Simulation summary

[BEEF-vdW] NbSnS₂Se₂ in P-6m2 (remark: without LO-TO splitting): highest-frequency Γ mode without LO–TO splitting = 351 cm^-1
[DFT (PBEsol)] dipotassium disulfide in P6₃/mmc (remark: without LO-TO splitting): highest-frequency Γ mode without LO–TO splitting = 455 cm^-1
[DFT (PBEsol)] SrTiPd₂Al in I-4m2 (remark: without LO-TO splitting): highest-frequency Γ mode without LO–TO splitting = 293 cm^-1
[r2SCAN+rVV10] ZrRuBr₆ in P31m (remark: without LO-TO splitting): highest-frequency Γ mode without LO–TO splitting = 257 cm^-1
[DFT (PBEsol)] BaCF in C2/m (remark: without LO-TO splitting): highest-frequency Γ mode without LO–TO splitting = 1867 cm^-1
[hybrid DFT (HSE06)] AlB₃P₂Sb₂ in Cmm2, under an applied pressure of 6 GPa (remark: without LO-TO splitting): highest-frequency Γ mode without LO–TO splitting = 678 cm^-1
[DFT (r2SCAN)] RbCaSbCl₆ in P312 (remark: without LO-TO splitting): highest-frequency Γ mode without LO–TO splitting = 255 cm^-1
[DFT (PBEsol)] ZnCd₂C₃N₆ in C2/m, ε_biax = +2% in the (010) plane, all other strains zero (remark: without LO-TO splitting): highest-frequency Γ mode without LO–TO splitting = 1989 cm^-1
[DFT-LDA] beta-krypton difluoride, under an applied pressure of 2 GPa (remark: without LO-TO splitting): highest-frequency Γ mode without LO–TO splitting = 557 cm^-1
[DFT (PBEsol)] M-yttrium tantalate (remark: without LO-TO splitting): highest-frequency Γ mode without LO–TO splitting = 805 cm^-1 [experiment: highest zone-centre phonon = 825 cm⁻¹ (powder, Raman at room temperature)]
[optB88-vdW] copper(I) cyanide in P6mm, constrained to the AuCN lattice (remark: without LO-TO splitting): highest-frequency Γ mode without LO–TO splitting = 2080 cm^-1
[DFT (r2SCAN)] RbAgBr2 in R-3m, on the lattice of RbKBr2 (remark: without LO-TO splitting): highest-frequency Γ mode without LO–TO splitting = 85 cm^-1
[PET-OMAD-S (machine-learned potential)] Pt2Si in I4/mmm, +2.4% biaxial strain in the (100) plane (remark: without LO-TO splitting): highest-frequency Γ mode without LO–TO splitting = 345 cm^-1
[HSE06+D3(BJ)] As2Se3 in C2/m, -1% uniaxial strain along [010] (remark: without LO-TO splitting): highest-frequency Γ mode without LO–TO splitting = 265 cm^-1
[SevenNet-l3i5 (machine-learned potential)] Pb₂AlNbO₆ in I4/m (remark: without LO-TO splitting): highest-frequency Γ mode without LO–TO splitting = 782 cm^-1
[PET-MAD-S 1.6 (machine-learned potential)] bismuth oxyselenide in I4/mmm, +1.5% [001]/[110] shear strain (remark: without LO-TO splitting): highest-frequency Γ mode without LO–TO splitting = 427 cm^-1
[DFT (PBEsol)] FePdPt₂ in P4/mmm, uniaxially strained by -1.5% along [110] (remark: without LO-TO splitting): highest-frequency Γ mode without LO–TO splitting = 221 cm^-1
[hybrid DFT (HSE06)] YZrP₂ in R-3m (remark: without LO-TO splitting): highest-frequency Γ mode without LO–TO splitting = 352 cm^-1
[EAM (force field)] TiCo2Al2 in I4/mmm, at 2 GPa (remark: without LO-TO splitting): highest-frequency Γ mode without LO–TO splitting = 309 cm^-1
[DFT (PBEsol)] ordered LiIn₀.₅Ga₀.₅Se₂ in I-4, constrained to the Li₂InGaS₄ lattice (remark: without LO-TO splitting): highest-frequency Γ mode without LO–TO splitting = 490 cm^-1
[HSE06+D3(BJ)] beta-selenium dioxide in Pmc2₁, -0.8% isotropic strain within the (001) plane (remark: without LO-TO splitting): highest-frequency Γ mode without LO–TO splitting = 962 cm^-1
[SevenNet-0 (machine-learned potential)] Sc2ZrO in P63/mmc (remark: doubtful: it relaxed to a cell whose proportions differ from the given one's by over 8%; without LO-TO splitting): highest-frequency Γ mode without LO–TO splitting = 291 cm^-1
[hybrid DFT (HSE06)] NbNi₄Ga in C2/m (remark: doubtful: it relaxed to a cell whose proportions differ from the given one's by over 8%; without LO-TO splitting): highest-frequency Γ mode without LO–TO splitting = 275 cm^-1
[PET-OMAD-S (machine-learned potential)] SnPtGe in F-43m (remark: without LO-TO splitting): highest-frequency Γ mode without LO–TO splitting = 154 cm^-1
[rVV10] GaGeSbSe₄ in R3m (remark: without LO-TO splitting): highest-frequency Γ mode without LO–TO splitting = 216 cm^-1
[hybrid DFT (HSE06)] Ga₂AlBP₄ in P3m1, -1.5% isotropic strain within the (10-10) plane (remark: without LO-TO splitting): highest-frequency Γ mode without LO–TO splitting = 730 cm^-1
[DFT (PBEsol)] NbMoN in P4/nmm (remark: without LO-TO splitting): highest-frequency Γ mode without LO–TO splitting = 594 cm^-1
[DFT (r2SCAN)] Ru2AlSi in Fm-3m, +1% uniaxial strain along [110] (remark: without LO-TO splitting): highest-frequency Γ mode without LO–TO splitting = 359 cm^-1
[DFT (PBEsol)] CsLiTeCl₆ in P312, under an applied pressure of 6 GPa (remark: without LO-TO splitting): highest-frequency Γ mode without LO–TO splitting = 379 cm^-1
[DFT (r2SCAN)] Sr2SiF8 in C2/m, +1% uniaxial strain along [001] (remark: without LO-TO splitting): highest-frequency Γ mode without LO–TO splitting = 808 cm^-1
[DFT (r2SCAN)] ordered Sn₀.₅Ge₀.₅S₀.₂₅Se₀.₅Te₀.₂₅ in Pmm2 (remark: without LO-TO splitting): highest-frequency Γ mode without LO–TO splitting = 223 cm^-1
[PET-MAD-S 1.6 (machine-learned potential)] BaPbTe₂ in R3m (remark: without LO-TO splitting): highest-frequency Γ mode without LO–TO splitting = 108 cm^-1